r2SCAN run on AgPd3Zr8 (P4/mmm) finished: bulk modulus = 124 GPa
r2SCAN run on Sn2Nb (Fddd) finished: bulk modulus = 104 GPa
r2SCAN run on Mn2Sm2O7 (Fd-3m) finished: bulk modulus = 205 GPa
r2SCAN run on Al2AuBaGe (I4mm) finished: bulk modulus = 65 GPa
r2SCAN run on O3-type Ni2BiNa3O6 finished: bulk modulus = 112 GPa
r2SCAN+U+rVV10 run on 4H-strontium manganite finished: bulk modulus = 145 GPa [observed: bulk modulus 136 GPa (4-layer polytype, powder, compression in nitrogen medium to 40 GPa)]
r2SCAN run on Cu2SBr (I-42d) finished: bulk modulus = 62 GPa
r2SCAN+rVV10 run on WMn2B (Cmcm) finished: bulk modulus = 259 GPa
r2SCAN run on Sr6ScAl(BO3)6 (R-3) finished: bulk modulus = 99 GPa
r2SCAN+rVV10 run on V4O5F7 (P1) finished: bulk modulus = 40 GPa
r2SCAN run on Pd2Co13 (P-1) finished: bulk modulus = 198 GPa
r2SCAN run on Y2B4C (Pbam) finished: bulk modulus = 167 GPa
r2SCAN+rVV10 run on MoWTa (Fmm2) finished: bulk modulus = 270 GPa
r2SCAN run on AlIn7Sb8 (F-43m) finished: bulk modulus = 45 GPa
r2SCAN run on AlRh4Si3 (R3) finished: bulk modulus = 217 GPa
r2SCAN run on pretulite (scandium phosphate) finished: bulk modulus = 171 GPa